According to AM05, Mo4TaW [Cmmm, No. 65] (1/1 superlattice) has a theoretical bandgap of 0.00 eV.
According to GLLB-SC, GeSSeSn [Pm, No. 6] (3/3 superlattice) (remark: doubtful: differences from other cells or methods may come from unequal k-meshes, smearings or other settings) has a theoretical bandgap of 0.42 eV.
At the DFT-HSE06 level, a two-dimensional structure of CoCl2 (cobalt chloride) shows a theoretical bandgap of 3.56 eV.
According to DFT-r2SCAN, H2NaO2Rb [Pm, No. 6] has a theoretical bandgap of 3.11 eV.
According to GW (G₀W₀@PBE), LiNaNb2O6 [R3, No. 146] (1/1 superlattice) has a theoretical bandgap of 4.75 eV.
At the GW (G₀W₀@PBE) level, La2ScAlO6 [P4/mmm] (1 + 1 superlattice) shows a theoretical bandgap of 4.12 eV.
At the RPBE+D3 level, a two-dimensional structure of Bi2Te3 (bismuth telluride) (2L, θ = 180°, Te aligned over a deeper Te atom) shows a theoretical bandgap of 0.62 eV.
According to DFT-HSE06, a sheet of WSSe (two layers, turned 180°, S over W) has a theoretical bandgap of 1.58 eV.
At the optB88-vdW level, CFLaY [R-3m, No. 166] (2/2 superlattice) shows a theoretical bandgap of 0.00 eV.
When CdAl2S4 (I-4) is measured, the band gap is 3.82 eV (single crystal, 295 K, transmittance and reflectance). At the HSE06@PBE level, defect chalcopyrite cadmium thioaluminate [I-4, No. 82] shows a theoretical bandgap of 3.74 eV.
According to PBE+D3(BJ), Hf2SSeTe2 [P3m1] has a theoretical bandgap of 0.00 eV.
According to HSE06@PBE, AlGaIn2SSe3 [P3m1, No. 156] (1/1 superlattice) has a theoretical bandgap of 1.35 eV.
At the DFT-PBEsol level, TaV [Cmmm, No. 65] (1/1 superlattice) shows a theoretical bandgap of 0.00 eV.
Measurements on Ba0.5Sr0.5TiO3 (alloy, Pm-3m) find an optical gap of 3.05 eV (film, spin-coated at 5500 rpm on Si, annealed at 850 C, Tauc plot from reflectance). According to DFT-HSE06, BaSrTi2O6 [P4/mmm] (2 + 2 superlattice) has a theoretical bandgap of 3.20 eV.
According to DFT-HSE06, GeC (germanium carbide) [P-6m2, No. 187] has a theoretical bandgap of 2.16 eV.
At the PBE+D3(BJ) level, a sheet of MoS2 (two layers, turned 180°, S over S) shows a theoretical bandgap of 1.54 eV.
According to PBE0, Se4SnTi [I-4, No. 82] (1/1 superlattice) has a theoretical bandgap of 2.00 eV.
According to HSE06@PBE, Al2AsIn2P2Sb [Pmm2, No. 25] (2/2 superlattice) has a theoretical bandgap of 0.95 eV.
Measurements on Li2O7SrTa2 (I4/mmm) find a band gap of 3.9 eV (powder, diffuse reflectance). According to AM05, layered perovskite Li2O7SrTa2 [I4/mmm, No. 139] has a theoretical bandgap of 2.07 eV.
At the HSE06@PBE level, a two-dimensional structure of SnS2 (tin disulfide) (two monolayers in the same orientation, sulfur above sulfur) shows a theoretical bandgap of 2.28 eV.
According to HSE06@PBE, alpha-cesium tin iodide [Pm-3m, No. 221] has a theoretical bandgap of 0.96 eV.
According to revPBE+D3(BJ), GaSiSr [Pmna, No. 53] (2/2 superlattice) has a theoretical bandgap of 0.00 eV.
In experiments on Mg0.5Zn0.5O (alloy, P63mc), the band gap is 4.5 eV (film). At the DFT-HSE06 level, ordered Mg0.5Zn0.5O [Pmc21, No. 26] shows a theoretical bandgap of 3.84 eV.
According to DFT-HSE06, a two-dimensional structure of Cd2ClP (bilayer, parallel stacking, Cd above a hollow site) has a theoretical bandgap of 0.27 eV.
According to WC, CoNiSi [Pnma, No. 62] has a theoretical bandgap of 0.00 eV.
According to PBE+D3(BJ), HfS2Se2Ti [P3m1, No. 156] has a theoretical bandgap of 0.00 eV.
At the DFT-r2SCAN level, Na2NbO6Ta [R3, No. 146] shows a theoretical bandgap of 3.08 eV.
According to DFT-PBE, HfN4Pb2Ti [Cm, No. 8] (1/1 superlattice) has a theoretical bandgap of 1.97 eV.
According to LDA (VWN), CN3Zr4 [C2/m, No. 12] has a theoretical bandgap of 0.00 eV.
According to rev-vdW-DF2, a two-dimensional structure of MoTe2 (molybdenum ditelluride) (180°-twisted bilayer, Te-on-Mo stacking) has a theoretical bandgap of 0.93 eV.
At the HSE06@PBE level, BaSrZrSnO6 [Pmmm] (1 + 1 superlattice) shows a theoretical bandgap of 4.91 eV.
In experiments on Cu3Sn (phase not stated), the band gap is 0 eV (a metal, no gap). At the DFT-PBE level, Cu3Sn [P63/mmc, No. 194] shows a theoretical bandgap of 0.00 eV.